| compound | symmetry | theory | V/N [A^3/atom] | experiment |
|---|---|---|---|---|
| MoP | #187 | DFT-LDA | 14 | volume = 14.35 Å³/atom (diffraction) |